| compound | symmetry | case | theory | remark | result | measured |
|---|---|---|---|---|---|---|
| barium nickelate | #186 | uniaxial strain ∥ [11-20]: +1.5% | DFT-PBEsol | - | theoretical band gap 1.1 eV | - |
| Al2PSb | #166 | - | BEEF-vdW | doubtful | mean Fermi velocity ⟨v_F⟩ 8.374 10⁵ m/s | - |
| ZnRb2GeSe4 | #121 | under biaxial strain of -3% in the (100) plane, other dimensions fixed | DFT-HSE06 | - | theoretical direct gap E_g,dir 3.064 eV | - |
| Ag2LiInBr2Cl4 | P1 | - | r2SCAN0 | - | theoretical band gap 4.1 eV | - |
| zinc germanium phosphide | #115 | (001) plane strained biaxially by +2% | rMGGAC | - | theoretical direct gap E_g,dir 1.006 eV | unstrained ZnGeP2 (chalcopyrite, I-42d): smallest direct gap 2.37 eV (300 K, A transition, pseudodirect material) |
| AuTiZr2 | #123 | - | MS2 | - | density of states within about 0.2 eV of the Fermi energy 0.889 states/eV per atom; mean Fermi velocity ⟨v_F⟩ 2.509 10⁵ m/s | - |
| VTa2C | #194 | - | vdW-DF-cx | - | E_form -0.2 eV/atom | - |
| CoZr2 | #139 | - | N12 | - | E_form -0.2 eV/atom | CoZr2 (I4/mcm): formation enthalpy -79.3 kJ/mol (by direct synthesis calorimetry) |